Simulation summary

| Formula | Space group | Case | Method | Remark | Largest single-site spin moment (m_max) [μ_B] | measured |
|---|---|---|---|---|---|---|
| PuBr₃ | Cmcm | 2D sheet, 2 layers | LDA+U | - | 5.099 | - |
| K₂H₂FeOF₅ | C2/c | - | GGA-PBEsol | - | 4.013 | - |
| GaCr₄AuS₈ | F4̄3m | - | WC | not the ground state | 3.054 | - |
| cubic perovskite FeSrO₃ | - | - | HSE | - | 3.630 | ordered moment = 2.96 μB (cubic perovskite, single crystal, for Fe, 2 K, single-crystal neutron diffraction) |
| Cu₃Ti₂Si | P6₃/mmc | (101̄0) surface, 4.2 Å film | GGA-PBEsol | doubtful: the result may have an error that comes from the set-up or the analysis | 0.937 | - |
| BiMnCsCl₆ | P312 | - | GGA-PBEsol | - | 4.437 | - |
| VO₂ | Cmcm | (110) surface, 14.0 Å film | r²SCAN | - | 1.514 | - |
| OsY₄Br₄ | C2/c | substitutional Re impurity at the Os site, 1 in 4 | B3LYP | - | 0.074 | - |
| zircon-type DyAsO₄ | - | - | r²SCAN | - | 4.849 | - |
| Ta2VO6 | P42/mnm | - | r2SCAN+D3(BJ)-ATM | not the ground state | 2.205 | - |
| YInO3 | P63cm | Mo substituting for In, 1 in 6 | GGA-PBEsol | doubtful: the result may have an error that comes from the set-up or the analysis | 0.507 | - |
| Co₂CuSrF₈ | Cmmm | - | r²SCAN | - | 2.858 | - |
| Ca3CoMnO6 | R-3c | - | HSE | - | 2.891 | - |
| Bi₂ZnF₁₂ | - | substitutional O impurity at the F site (site 2 of 6) in a sheet, 8.33% O | r²SCAN | doubtful: two programs disagree under PBEsol | 0.900 | - |
| Ru₂NaKO₆ | C2/c | (001) surface, 13.7 Å film | HSE | not the ground state; doubtful | 0.639 | - |
| In2BP3 | I-4m2 | Fe substituting for In, 1 in 10 | mBEEF | - | 1.297 | - |